Calculated properties

In4P3Bi (space group P-43m); mBEEF; volume 28.7 Å³ per atom
tetragonal Ba3BeN2O (space group P4/mmm, No. 123); r2SCAN; volume 20.7 Å³ per atom
trigonal Ge2Si (space group P3m1, No. 156), biaxially strained by -0.75% in the (0001) plane; PET-OMat-S (machine-learned potential); volume 22.3 Å³ per atom
SrNbNO2 (space group Ima2); PET-OMAD-S (machine-learned potential); volume 13.0 Å³ per atom
rhombohedral ZnSnSSe (space group R-3m, No. 166); PBEsol; volume 20.8 Å³ per atom
Cd3HgSSe3 (space group Amm2); LDA; volume 26.2 Å³ per atom
tetragonal CoNi5 (space group P4/mmm, No. 123), +0.8% uniaxial deformation along [110]; HSE03 (remark: doubtful: the cell isn't fully relaxed); volume 11.3 Å³ per atom
cubic La7Al (space group Fm-3m, No. 225); mBEEF; volume 32.2 Å³ per atom
tetragonal Sc2ZrAlC (space group P4/mmm, No. 123); MS1; volume 18.4 Å³ per atom
orthorhombic Ti2Ru (space group Cmcm, No. 63); r²SCAN+rVV10; volume 15.1 Å³ per atom
hexagonal dilithium telluride (Li2Te) (space group P63/mmc, No. 194); HSE06; volume 22.8 Å³ per atom [measured: Li2Te (Fm-3m): volume 22.93 Å³/atom (diffraction)]
B2 MgLa; PBEsol; volume 29.8 Å³ per atom [measured: volume 31.17 Å³/atom (diffraction)]
tetragonal Zn3Al2 (space group I4/mmm, No. 139); r2SCAN; volume 15.1 Å³ per atom
rhombohedral BaSeSO6 (space group R3, No. 146), biaxially strained by +1.6% in the (0001) plane; HSE06+D3; volume 23.5 Å³ per atom
tetragonal Cu2CaSiS4 (space group I-42m, No. 121); PET-OMAD-S (machine-learned potential); volume 19.0 Å³ per atom
orthorhombic NiAuIn (space group Imma, No. 74); PBEsol; volume 18.0 Å³ per atom
tetragonal Ba2GeSiN4 (space group I-4, No. 82); PBEsol; volume 15.0 Å³ per atom
orthorhombic TiHfGaAl (space group Pmmm, No. 47); HSE06; volume 17.2 Å³ per atom
La3AuAl3Si2 (space group P-62m); PBEsol; volume 21.9 Å³ per atom
hexagonal V4B2SnGe (space group P-6m2, No. 187); SCAN; volume 13.0 Å³ per atom
rhombohedral Ag5Sn (space group R32, No. 155); HSE03; volume 18.7 Å³ per atom
orthorhombic BeHgCdSe3 (space group Imm2, No. 44); PBEsol; volume 24.1 Å³ per atom
rhombohedral Hg2Zn3S4Se (space group R3m, No. 160); r²SCAN+SOC; volume 22.5 Å³ per atom
Fe3Al2Sn (space group P-3m1); PET-OMat-S (machine-learned potential); volume 13.0 Å³ per atom